* ordered Ba₀.₅Sr₀.₅ZrO₃ (Amm2, orthorhombic): GGA-PBEsol wavenumber of the lowest-lying optical phonon at the Brillouin zone centre (negative if imaginary) -33.07 cm^-1
* VBiO₄ (Cmmm, orthorhombic): r²SCAN cell parameter a 6.979 angstrom, unit-cell parameter b 7.061 angstrom, lattice parameter c 3.113 angstrom, density ρ 7.013 g/cm3, average nearest-neighbor distance 1.944 angstrom [measured: VBiO4 (pucherite, Pbcn): density 6.57 g/cm³ (calculated from X-ray cell)]
* NiNa₂O₂ (P2₁/m, monoclinic): LDA (VWN)+U (remark: doubtful: it includes the strain energy of another functional's geometry) total energy with respect to the P3̄m1 structure -179.1 meV atom⁻¹
* TiZrSnS₆, 2D sheet: GGA-PBE CBM depth below vacuum 5.92 eV
* NbLiBr₃ (P6₃/mmc, hexagonal): SevenNet-l3i5 (machine-learned potential) (remark: doubtful: it relaxed to a cell whose proportions differ from the given one's by over 8%) mean atomic volume 35.2 Å^3/atom
* SnBi₄ (I4/mmm, tetragonal): PBE+D3 wavenumber of the lowest-lying optical phonon at the Brillouin zone centre (negative if imaginary) 27.01 cm^-1
* Pb₂AlCo₂ (P3̄m1, trigonal), under biaxial strain of +1% in the (0001) plane: EAM (force field) strain energy Es 0.912 meV atom⁻¹, average in-plane stress (σxx + σyy)/2 (tensile > 0) 0.667 GPa
* hexagonal LiI, under biaxial strain of -1.2% in the (0001) plane: TPSS calculated energy gap 4.74 eV [measured: LiI (P63mc): optical gap 6.12 eV (film, exciton spectrum)]